Simulation summary

Within PBEsol, Ag<sub>5</sub>NS<sub>4</sub>Cl<sub>2</sub> (Amm2) is found to have a transverse sound velocity v<sub>t</sub> of the polycrystalline aggregate of 1.595 km/s and a Debye temperature derived from elastic moduli of 201.4 K. Within SevenNet-0 (machine-learned potential), SrCaHf<sub>2</sub>O<sub>6</sub> (Amm2) is found to have a bulk elastic modulus of 127 GPa. Within PET-OMat-S (machine-learned potential), MnNiAsBr (P3m1) is found to have a lowest zone-center optical phonon frequency (negative if imaginary) of 51.71 cm-1. CsLiTa2O6 (Fm-3m) was studied in PBEsol, where its bulk elastic modulus equals 201 GPa. Within optB88-vdW, WP2 (C2/m) (+1% uniaxial strain along [001]) is found to have an electronic DOS in a window of about ±0.2 eV centered on the Fermi energy of 0.259 states/eV per atom. Ba<sub>2</sub>OSe (P3m1) (lattice parameters set to Ba<sub>2</sub>OTe values) was studied in PBE, where its conduction-band effective mass equals 0.37 m0. Within PET-MAD-S 1.6 (machine-learned potential), WTiGe<sub>2</sub> (Pmm2) is found to have an enthalpy of formation of -0.11 eV/atom. Mg<sub>6</sub>ZnSe<sub>7</sub> (R-3m) was studied in PBE, where its m<sub>h</sub>* (harmonic average over directions) equals 0.670 m0. Within rVV10, PbSiAsSb (R3m) (remark: doubtful: the gap is so narrow that the bands may be crossed or inverted) is found to have a calculated smallest direct gap of 0.753 eV. Within HSE06@PBE, Ga<sub>2</sub>AlN<sub>3</sub> (Cm) (+0.75% isotropic strain within the (001) plane) is found to have a calculated smallest direct gap of 3.810 eV. Experimentally, Ga2AlN3 (alloy, P63mc) has a band gap of 4.09 eV (film, photoluminescence peak). HfGeO<sub>4</sub> (I4<sub>1</sub>md) was studied in PBE, where its lowest zone-center optical phonon frequency (negative if imaginary) equals 62.67 cm-1. Pb<sub>2</sub>ZrTiO<sub>6</sub> (P4mm) (-1.2% isotropic strain within the (001) plane) was studied in r²SCAN+rVV10, where its calculated smallest direct gap equals 2.604 eV. Within PET-OMat-S (machine-learned potential), WMo<sub>2</sub> (Fmmm) ([001] axis strained uniaxially by +1%) is found to have an atomic volume of 16.0 A^3/atom. Cs<sub>3</sub>V<sub>3</sub>C<sub>2</sub>O<sub>12</sub> (P-62m) was studied in r²SCAN, where its net magnetization equals 0.10 μ_B/atom. Ca<sub>2</sub>CuO<sub>2</sub>Cl<sub>2</sub> (I4/mmm) (+2% isotropic strain within the (001) plane) was studied in LDA, where its length of lattice vector a equals 3.858 Å, its cell length c equals 14.22 Å, its mass density equals 3.869 g/cm³, its mean nearest-neighbor separation equals 2.283 Å, its distance from copper to the closest atom in its first coordination shell equals 1.929 Å and its longest center-to-vertex distance in the Cu coordination polyhedron equals 1.929 Å. Experimentally, unstrained Ca2CuO2Cl2 (I4/mmm) has a = 3.866, c = 14.975 Å (diffraction). Within PBE, Ga5AlN6 (P3m1) is found to have a calculated smallest direct gap of 1.964 eV. ZrSi2O6 (C2) (+2% uniaxial strain along [100]) was studied in PBE, where its conduction-band effective mass equals 0.71 m0. ordered Sc<sub>0.6</sub>Ga<sub>0.4</sub>N (I4/mmm) (+1.2% isotropic strain within the (001) plane) was studied in PBE, where its atomic volume equals 11.1 A^3/atom. A 2D sheet of SnS<sub>2</sub> (lattice parameters set to WS<sub>2</sub> values) was studied in PBEsol, where its WF equals 5.28 eV. Rb2CaH4 (I4/mmm) was studied in HSE06@PBE, where its calculated smallest direct gap equals 4.465 eV. Within r²SCAN, ordered Sn<sub>0.25</sub>Ge<sub>0.375</sub>Si<sub>0.375</sub> (Pm) is found to have an atomic volume of 24.6 A^3/atom. Within SCAN, InSb (P63/mmc) is found to have a DOS at E<sub>F</sub> of 0.505 states/eV per atom and a Fermi velocity averaged over the Fermi surface of 8.910 10⁵ m/s. Within MACE-MPA-0 (machine-learned potential), SrZrO<sub>3</sub> (P4/mbm) is found to have an atomic volume of 14.4 A^3/atom. Experiment gives SrZrO3 (Pnma) a volume of 13.79 Å³/atom (diffraction). Within WC, TaW<sub>4</sub>Ru<sub>3</sub> (P4/mmm) is found to have an electronic DOS in a window of about ±0.2 eV centered on the Fermi energy of 0.905 states/eV per atom. Within MS2, NbGe<sub>2</sub> (I4/mmm) is found to have an atomic volume of 15.9 A^3/atom. V3AsO7 (R3m) was studied in r²SCAN, where its largest atomic spin magnetic moment equals 1.910 μB. GeVCSn (P3m1) was studied in PBEsol, where its length of lattice vector a equals 3.415 Å, its cell length c equals 7.019 Å, its mass density equals 5.957 g/cm³ and its mean nearest-neighbor separation equals 2.126 Å. Within LDA, Sc<sub>2</sub>InN<sub>3</sub> (P-3m1) is found to have a Voigt–Reuss–Hill shear modulus of 130.8 GPa, a Young's modulus (Voigt–Reuss–Hill average) of 326.4 GPa, an elastic modulus C<sub>11</sub> of 424.1 GPa, an elastic modulus C<sub>12</sub> of 121.1 GPa and an elastic modulus C<sub>13</sub> of 111.3 GPa. Li2TaNbO6 (C2) (-4.5% biaxial strain in the (001) plane) was studied in PBE, where its longest center-to-vertex distance in the Nb coordination polyhedron equals 2.010 Å. Within PBE+D3(BJ), ReS8Ti2W (P-6m2) (+1.6% biaxial strain parallel to (0001)) (remark: doubtful: the average over energy may be far from the value at the Fermi level itself, and can even change the other way) is found to have an electronic DOS in a window of about ±0.4 eV centered on the Fermi energy of 0.368 states/eV per atom and a spin polarisation in the vicinity of the Fermi level of 7.72 %. Nb<sub>4</sub>WSi<sub>5</sub> (R-3m) was studied in PBEsol, where its enthalpy of formation equals -0.11 eV/atom. Within PBEsol, Pb3Ru2S7 (C2/m) (at 1 GPa) is found to have an electronic DOS in a window of about ±0.4 eV centered on the Fermi energy of 0.494 states/eV per atom.